First-principles data

PBEsol run on VFeRhPt (space group Pmmm) (remark: doubtful) finished: bulk modulus B0 = 240 GPa
LDA run on Sc2HfAu (space group P4/mmm) finished: electronic density of states near the Fermi level (within about 0.2 eV) = 1.055 states/eV per atom, mean Fermi velocity ⟨vF⟩ = 3.133 10⁵ m/s
HSE06 run on Al₃Zr (space group P4/mmm) finished: electronic density of states near the Fermi level (within about 0.2 eV) = 0.637 states/eV per atom
rVV10 run on WVS2Se2 (space group P-6m2) finished: elastic constant C13 = 12.15 GPa, elastic constant C33 = 53.63 GPa, elastic constant C44 = 11.18 GPa, maximum atom-resolved spin moment = 0.902 μ_B, ν (Hill average) = 0.258
PBEsol run on ScTiV₂P₂ (space group I4mm) (remark: without LO-TO splitting) finished: ω_max(Γ) = 402 cm-1
PBEsol run on In4AlP5 (space group R3m), on the lattice of In4AlAs5 finished: computed band-gap energy = 0.3 eV [expt.: Al0.2In0.8P (P63mc): band gap 1.8 eV (nanostructure, 300 K, broad cathodoluminescence peak assigned to the shell)]
r²SCAN run on Sr4Ir4AlCdSi2 (space group I4mm) finished: ΔHf = -0.6 eV/atom
LDA run on ScIn3Se6 (space group R3m) (remark: doubtful: the gap is so narrow that the bands may be inverted) finished: harmonic mean of the directional hole effective masses = 0.589 m0
r²SCAN run on SrMnIrP₂ (space group I-4m2) (remark: without LO-TO splitting) finished: ω_max(Γ) = 403 cm-1
PBEsol run on NbNi₃ (space group Fmmm) finished: bulk modulus B0 = 234 GPa
HISS run on AgCuIn₂S₄ (space group I-42m) finished: computed band-gap energy = 1.7 eV
optB88-vdW run on CaGeSi (space group Imma) finished: electronic density of states near the Fermi level (within about 0.2 eV) = 0.374 states/eV per atom
r²SCAN run on α-SrSiO₃, +1.2% isotropic strain within the (001) plane finished: unit-cell edge length a = 12.49 Å, cell length b = 7.238 Å, lattice constant c = 10.81 Å, density ρ = 3.597 g cm⁻³, average nearest-neighbour interatomic distance = 1.787 Å, minimum distance from Si to its nearest neighbors = 1.591 Å [expt.: SrSiO3 (C2/c): a = 12.305, b = 7.129, c = 10.861 Å (single crystal, single-crystal diffraction, on the paper's own axes); unstrained SrSiO3 (monoclinic, C2/c): density 3.65 g/cm³]
MS-PBEl run on Mg₂AgAl (space group P6₃/mmc) finished: electronic density of states near the Fermi level (within about 0.2 eV) = 0.263 states/eV per atom
B1WC run on Na₂HgSiS₃Se (space group Cm) finished: computed direct gap Eg,dir = 2.616 eV
HSE06 run on RbMg₄P₃ (space group P4/mmm) (remark: doubtful: it includes the strain energy of another functional's geometry) finished: ΔHf = -0.7 eV/atom
HISS run on TaNbFe (space group Imma) finished: V/N = 15 Å^3/atom
r2SCAN+D3(BJ) run on STe₂ (space group Fmmm) (remark: doubtful) finished: electronic density of states near the Fermi level (within about 0.4 eV) = 0.447 states/eV per atom
SevenNet-l3i5 (machine-learned potential) run on Ti₂CoIn (space group F-43m) finished: V/N = 16 Å^3/atom
r2SCAN+SOC run on WCuAl₄ (space group P4/mmm) finished: V/N = 17 Å^3/atom
HSE06 run on PrAuSn (space group P63mc) finished: computed band-gap energy = 0.0 eV
r²SCAN run on ordered Zr₀.₅Ti₀.₅Si (space group Pmn2₁) finished: ΔHf = -0.9 eV/atom
WC run on LiSc₂BiO₆ (space group R3) finished: CBM effective mass = 0.71 m0
HSE06 run on MoPtAl₂ (space group P4/mmm) finished: bulk modulus B0 = 197 GPa